Compound	Symmetry	Method	Largest phonon frequency in the Brillouin zone [cm-1]	Average phonon frequency ⟨ω⟩ [cm-1]	Debye temperature from the mean phonon frequency [K]	Maximum phonon gap [cm-1]	Energy of zero-point lattice vibrations [meV/atom]	Heat capacity per unit mass at constant volume and 298 K [J/g·K]	lab value
HfV2Ga4 intermetallic	I4/mmm	r2SCAN meta-GGA	314	185	355	0	34.4	0.290	Debye temperature 419 K (calorimetric, low-temperature heat capacity)
perovskite CaHfS3	-	r2SCAN meta-GGA	416	194	371	60	36.0	0.364	-